crystal	space group	theory	remark	result	observed
ZnB12O14(OH)10	P21/c	r²SCAN+rVV10	-	a 11.416 Å; b 8.519 Å; cell length c 8.615 Å; unit cell parameter beta 102.65 deg	-
LaCu2	P6/mmm	AM05	-	a 4.278 Å; cell length c 3.767 Å	a = 4.346, c = 3.807 Å (AlB2 type, X-ray powder diffraction)
B20 FeGe	P213	BEEF-vdW	-	a 4.686 Å	a = 4.7 Å (cubic B20)
GdCd4O(BO3)3	Cm	LAK	-	a 8.022 Å; b 15.915 Å; cell length c 3.557 Å; unit cell parameter beta 100.41 deg	-
scacchite (MnCl2)	R-3m	r²SCANh	-	a 3.701 Å; cell length c 18.227 Å	a = 3.686 Å (CdCl2 type)
clathrate-I Ba4Au3Ge20	-	HSEsol	-	a 10.734 Å	a = 10.799 Å (diffraction)
A15 Nb3Ir	-	rVV10	-	a 5.205 Å	a = 5.135 Å (experimental value quoted from ICSD 640833)
monoclinic Hg2SO4	P2/c	revTPSS	-	a 6.304 Å; b 4.563 Å; cell length c 8.497 Å; unit cell parameter beta 92.32 deg	a = 6.277, b = 4.429, c = 8.36 Å (single crystal, 295 K, single-crystal X-ray diffraction, on the paper's own axes)
cubic Pd2ZrIn	Fm-3m	r2SCAN	-	a 6.581 Å	a = 6.553 Å (polycrystal, powder X-ray diffraction)
monoclinic Pb5S2I6	C2/m	AM05	-	a 14.816 Å; b 4.440 Å; cell length c 14.865 Å; unit cell parameter beta 98.84 deg	a = 14.338, b = 4.437, c = 14.552 Å (single crystal, single-crystal X-ray diffraction, on the paper's own axes)
orthorhombic Ba3GeS5	Pnma	rVV10	-	a 12.087 Å; b 9.636 Å; cell length c 8.698 Å	a = 12.053, b = 9.55, c = 8.598 Å (296 K, diffraction, on the paper's own axes)
monoclinic Li3BO3	P21/c	r²SCAN+rVV10	-	a 3.220 Å; b 9.125 Å; cell length c 8.248 Å; unit cell parameter beta 100.81 deg	-
rhombohedral RbBO2	R-3c	HSE06	-	a 13.192 Å; cell length c 7.941 Å	a = 13.21, c = 7.78 Å
cubic Mo3Sb7	Im-3m	BLYP	-	a 9.881 Å	a = 9.569 Å (cubic Ir3Ge7-type, 300 K, powder X-ray diffraction)
FeAl2O4 spinel	-	r²SCANh	-	a 8.120 Å	a = 8.149 Å (spinel)
CoP	Pnma	revPBE	-	a 5.090 Å; b 3.282 Å; cell length c 5.570 Å	a = 5.08, b = 3.28, c = 5.59 Å (powder X-ray diffraction, on the paper's own axes)
monoclinic MgWO4	-	RPBE	-	a 4.789 Å; b 5.831 Å; cell length c 5.009 Å; unit cell parameter beta 90.81 deg	a = 4.689, b = 5.675, c = 4.928 Å (wolframite, powder x-ray diffraction, on the paper's own axes)
rock-salt ZrC	Fm-3m	HSE06	-	a 4.691 Å	a = 4.693 Å
cubic ZrIr	Pm-3m	rVV10	-	a 3.334 Å	a = 3.318 Å (B2)
L21 Co2TiAl	-	AM05	-	a 5.757 Å	a = 5.849 Å
rutile-type CoF2	-	MS2	-	a 4.679 Å; cell length c 3.195 Å	a = 4.695, c = 3.18 Å (rutile)
löllingite-type RuAs2	-	BLYP	-	a 5.556 Å; b 6.351 Å; cell length c 3.106 Å	a = 5.428, b = 6.183, c = 2.969 Å (diffraction, on the paper's own axes)
tetragonal LuAu2	I4/mmm	vdW-DF-cx	-	a 3.620 Å; cell length c 8.869 Å	a = 3.623, c = 8.875 Å (MoSi2 type)
LBO (LiB3O5)	-	AM05	-	a 8.462 Å; b 7.377 Å; cell length c 5.233 Å	a = 8.478, b = 7.398, c = 5.22 Å (98 K, diffraction, on the paper's own axes)
zircon-type LuVO4	-	HSE06	-	a 7.035 Å; cell length c 6.210 Å	a = 7.025, c = 6.235 Å (powder)
CaGeO3 perovskite	Pnma	vdW-DF-cx	-	a 5.309 Å; b 7.466 Å; cell length c 5.270 Å	a = 5.27 Å (single crystal, 295 K, single-crystal XRD, on the paper's own axes)
Ta2NiS5	Cmcm	AM05	it relaxed far from the starting structure	a 3.362 Å; b 20.704 Å; cell length c 14.979 Å	a = 3.415, b = 12.146, c = 15.097 Å (orthorhombic, earlier experimental structure determination, on the paper's own axes)
AlB2-type ZrB2	-	rVV10	-	a 3.175 Å; cell length c 3.570 Å	a = 3.168, c = 3.531 Å (powder, 300 K, X-ray diffraction)
orthorhombic ScSI	Pmmn	r²SCAN0	-	a 3.916 Å; b 5.068 Å; cell length c 9.379 Å	-
orthorhombic CsSCN	Pnma	optB86b-vdW	-	a 7.924 Å; b 6.201 Å; cell length c 8.331 Å	a = 7.978, b = 6.332, c = 8.332 Å (diffraction, on the paper's own axes)
hexagonal La5Ge3	P63/mcm	optB86b-vdW	-	a 8.963 Å; cell length c 6.820 Å	a = 8.96, c = 6.8 Å (hexagonal)
cubic Ba4Ag3Ge20	Pm-3n	r²SCANh	-	a 10.861 Å	a = 10.84 Å (diffraction)